TiSi3C4 (space group P3m1), P_C (site 4 of 8), 3.12% P substitution by WC -> computed widest gap in the density of states around EF 0.966 eV, computed gap between the highest occupied and lowest unoccupied levels 0.000 eV
beryllium zinc sulfide BeZn4S5 (space group I-4m2), Cu_Zn (site 2 of 2), 1 out of 20 by HISS -> computed widest gap in the density of states around EF 2.779 eV, computed gap between the highest occupied and lowest unoccupied levels 1.461 eV, total magnetization of the cell 1 Bohr magnetons, largest atomic spin magnetic moment 0.587 Bohr magnetons
hafnium tungstate (space group P-3m1), Ta_W, 1 out of 6 by HSE06 -> computed widest gap in the density of states around EF 3.708 eV, computed gap between the highest occupied and lowest unoccupied levels 1.579 eV, total magnetization of the cell 1 Bohr magnetons, largest atomic spin magnetic moment 0.687 Bohr magnetons
Cu2CdSiS4 (space group Pmn21) by HSE06 -> computed widest gap in the density of states around EF 2.333 eV, computed gap between the highest occupied and lowest unoccupied levels 2.333 eV; vs experimental value: band gap 2.45 eV (wurtz-stannite, 300 K, indirect)
lead cadmium tin selenide PbCdSn2Se4 (space group Pm), Sn_i×, supercell of 32 atoms by TPSSh (remark: doubtful: the cells may differ in a second way, such as a distortion that only some of them made, so their differences needn't come from the stated change) -> computed widest gap in the density of states around EF 0.402 eV, computed gap between the highest occupied and lowest unoccupied levels 0.402 eV
ZrGe2Si3N8 (space group Imm2), Zr_Ge×, supercell of 28 atoms by HSE06 -> computed widest gap in the density of states around EF 3.150 eV, computed gap between the highest occupied and lowest unoccupied levels 3.150 eV
tetragonal lead titanate (space group P4mm), Ge_Pb, 1 out of 8 by LDA (remark: doubtful: it relaxed to a cell whose proportions differ from the given one's by over 8%) -> computed widest gap in the density of states around EF 1.396 eV, computed gap between the highest occupied and lowest unoccupied levels 1.396 eV
chalcopyrite CuGaTe2 (space group I-42d), Pt substituting for Cu, 1 in 8 by HSE06 -> computed widest gap in the density of states around EF 0.819 eV, computed gap between the highest occupied and lowest unoccupied levels 0.000 eV; vs experimental value: CuGaTe2 (I-42d): band gap 1.24 eV (300 K, p-type)
PbAl2ZrO6 (space group R3), neutral Zr-on-Pb antisite, 70-atom cell by HSE06 -> computed widest gap in the density of states around EF 3.570 eV, computed gap between the highest occupied and lowest unoccupied levels 0.362 eV, total magnetization of the cell 2 Bohr magnetons, largest atomic spin magnetic moment 0.597 Bohr magnetons
copper tin chloride Cu2SnCl6, v_Cu× in a sheet, supercell of 36 atoms by HSE12s -> computed widest gap in the density of states around EF 1.261 eV, computed gap between the highest occupied and lowest unoccupied levels 0.804 eV, total magnetization of the cell 1 Bohr magnetons, largest atomic spin magnetic moment 0.801 Bohr magnetons
ordered CdSe0.8Te0.2 (space group I-4), Te_i×, supercell of 30 atoms by HSE06 -> computed widest gap in the density of states around EF 1.175 eV, computed gap between the highest occupied and lowest unoccupied levels 1.175 eV; vs experimental value: CdSe0.8Te0.2 (alloy, P63mc): band gap 1.56 eV (film, optical absorption)
rhombohedral BiAlO3 (space group R3c), Au_Al, 1 out of 8 by DD-RSH-CAM (remark: doubtful) -> computed widest gap in the density of states around EF 3.523 eV